| compound | space group | system | method | result | measured |
|---|---|---|---|---|---|
| platinum monogermanide | F-43m | pressure: 4 GPa | revPBE+SOC | average DOS within approximately ±0.2 eV of the Fermi level 0.418 states/eV per atom; Fermi velocity averaged over the Fermi surface 9.196 10⁵ m/s | - |
| Rb₂Mg₂SbBi | P4mm | +2% strain along the [001] axis, no transverse cell relaxation | HSE06@PBE | theoretical VBM–CBM gap 1.12 eV | - |
| HZO | P-4m2 | - | LDA | min. optical phonon freq. at Γ (imag. as negative) 111.2 1/cm; mean high-frequency relative permittivity 5.405 | - |
| hcp Au | P63/mmc | - | PBEsol+D3(BJ) | average DOS within approximately ±0.2 eV of the Fermi level 0.294 states/eV per atom; Fermi velocity averaged over the Fermi surface 12.97 10⁵ m/s | - |
| MgCu₂ | I4/mmm | under uniaxial strain of -3% in the [100] direction | PW91 | average DOS within approximately ±0.2 eV of the Fermi level 0.324 states/eV per atom; Fermi velocity averaged over the Fermi surface 10.41 10⁵ m/s | - |
| Sc₂SeTe₂ | R3m | - | PBE+D3(BJ) | orientationally averaged effective hole mass (harmonic average) 0.251 m₀; modulus of rigidity (Hill average) 21.56 GPa; Hill-averaged Young's modulus 53.79 GPa; second-order elastic constant C11 83.98 GPa; second-order elastic constant C12 21.44 GPa | - |
| hexagonal close-packed zirconium | - | +1% strain along the [0001] axis, no transverse cell relaxation | PET-OMAD-S (machine-learned potential) | min. optical phonon freq. at Γ (imag. as negative) 66.93 1/cm | - |
| chalcopyrite copper gallium sulfide | I-42d | - | PET-OMAD-S (machine-learned potential) | volume 18.3 Å³/atom | volume 18.72 Å³/atom (diffraction) |